Calculated properties

* LaCrSe3 (Pnma): DFT (r2SCAN) calculated electronic band gap 0.14 eV
* Cr$_{2}$MnSSe$_{3}$ (Cm, #8): hybrid DFT (HSE06) calculated electronic band gap 1.36 eV
* Cl$_{7}$CsLa$_{2}$ (Cmcm, #63): hybrid DFT (HSE06) calculated electronic band gap 5.26 eV
* PbPtTe (Pca2$_{1}$, #29): DFT (r2SCAN) calculated electronic band gap 0.00 eV
* Li$_{13}$Sn$_{5}$ (P-3m1, #164): DFT (r2SCAN) calculated electronic band gap 0.00 eV
* LiHCO$_{3}$ (Cc, #9): hybrid DFT (HSE06) calculated electronic band gap 7.67 eV
* LaS$_{4}$Y (P2$_{1}$, #4): hybrid DFT (HSE06) calculated electronic band gap 1.14 eV
* Bi$_{2}$I$_{2}$STe (Pmn2$_{1}$, #31): HSE06+D3 calculated electronic band gap 1.80 eV
* LiF·H$_{2}$O (P2, #3): hybrid DFT (HSE06) calculated electronic band gap 8.41 eV
* FeI$_{3}$ (P-31m, #162): r2SCAN+rVV10 calculated electronic band gap 0.63 eV
* EuNaO$_{4}$P (I-4, #82): DFT (r2SCAN) calculated electronic band gap 1.10 eV
* Bi$_{2}$Pt$_{3}$S$_{2}$ (I2$_{1}$3, #199): DFT-PBE calculated electronic band gap 0.00 eV
* BGeLiO$_{4}$ (I-4, #82): DFT-PBE calculated electronic band gap 4.50 eV
* Ni3Zn2Si (P-3m1): DFT (r2SCAN) calculated electronic band gap 0.00 eV
* Li3Sc2P3 (R-3m): hybrid DFT (HSE06) calculated electronic band gap 0.00 eV
* LuZnSn (P63/mmc): DFT (r2SCAN) calculated electronic band gap 0.00 eV
* Mn2SnVO6 (P1): r2SCAN+U calculated electronic band gap 1.11 eV
* F$_{4}$PmRb (P4/mmm, #123): DFT (r2SCAN) (remark: 4f levels left out) calculated electronic band gap 6.91 eV
* FeSiO3 (C2/c): r2SCAN+U calculated electronic band gap 2.60 eV
* BiCsK$_{2}$ (Fm-3m, #225): evGW0 calculated electronic band gap 1.39 eV
* F$_{6}$NS$_{2}$Sb (C2/m, #12): hybrid DFT (HSE06) calculated electronic band gap 3.47 eV
* B2 CsH: hybrid DFT (HSE06) calculated electronic band gap 3.62 eV [observed: CsH (Fm-3m): band gap 4.4 eV (at zero pressure)]
* AuO$_{2}$Sc (R-3m, #166): hybrid DFT (HSE06) calculated electronic band gap 2.91 eV
* F$_{6}$NaTa (Fm-3m, #225): PBE0 calculated electronic band gap 9.54 eV
* ClIn (Cmcm, #63): hybrid DFT (HSE06) calculated electronic band gap 1.45 eV
* F$_{4}$Lu$_{2}$NNa (C2/c, #15): hybrid DFT (HSE06) calculated electronic band gap 3.05 eV
* Ra2AcSbO6 (R-3): HSE06 with spin-orbit coupling calculated electronic band gap 4.88 eV
* Y3Au2 (P4/mbm): DFT-PBE calculated electronic band gap 0.00 eV
* GdCrO4 (I41/a): r2SCAN+U calculated electronic band gap 0.21 eV
* O$_{6}$RuScSr$_{2}$ (P2$_{1}$/m, #11): DFT (r2SCAN) calculated electronic band gap 1.13 eV
* Cs$_{2}$F$_{2}$O$_{2}$Pb (I4/mmm, #139): hybrid DFT (HSE06) calculated electronic band gap 0.00 eV
* CsCl-type FeSi: HSE06 with spin-orbit coupling calculated electronic band gap 0.00 eV [observed: FeSi (B20 cubic chiral, P213): band gap 0.06 eV (single crystal, electrical resistivity)]